DFT results

formula	symmetry	system	method	remark	top zone-centre optical mode [cm⁻¹]	experiment
SnGeSiN₄	Imma	-	r²SCAN	without LO-TO splitting	842	-
KAgF₂	P6₃/mmc	(112̄0) in-plane biaxial strain of +3%, no out-of-plane cell relaxation	GGA-PBEsol	without LO-TO splitting	313	-
Hf₂TaVC₄	I4/mmm	-	GGA-PBEsol	without LO-TO splitting	727	-
ZrTiAg	I4mm	-	PET-OMat-S (machine-learned potential)	without LO-TO splitting	247	-
LaCuSnS₃	P2₁/m	-	SevenNet-l3i5 (machine-learned potential)	doubtful: it relaxed to a cell whose proportions differ from the given one's by over 8%; without LO-TO splitting	281	-
Ga2Al3N5	I4/mmm	at 2 GPa	r²SCAN	without LO-TO splitting	807	-
Ti₂Pd₂NiCuZn₂	P4̄m2	-	PET-OMat-S (machine-learned potential)	without LO-TO splitting	237	-
BaRuNiO₆	P312	-	r²SCAN	without LO-TO splitting	711	-
TiCoNiAl	F4̄3m	-	GGA-PBEsol	without LO-TO splitting	339	-
SiP	C2/m	-	rVV10	without LO-TO splitting	526	SiP (Cmc21): highest zone-centre phonon 554 cm⁻¹ (polarised Raman)
MgScAu2	P63/mmc	-	GGA-PBEsol	without LO-TO splitting	298	-
InGa₅N₆	P3m1	-	MACE-MPA-0+D3(BJ) (machine-learned potential)	without LO-TO splitting	712	-
GeBi₂Se₄	R3̄m	under 1.5 GPa	rVV10	without LO-TO splitting	178	-
GaAl₂P₂Sb	Imm2	-	GGA-PBEsol	without LO-TO splitting	414	-
CsRb₂MgBr₅	Immm	+0.75% equibiaxial strain in (100)	r²SCAN	without LO-TO splitting	235	-
4H-ZnS	-	shear strain of +6.75% between the [11̄00] and [112̄0] directions	GGA-PBEsol	without LO-TO splitting	338	unstrained ZnS (F-43m): highest zone-centre phonon 277 cm⁻¹ (Raman scattering at room temperature)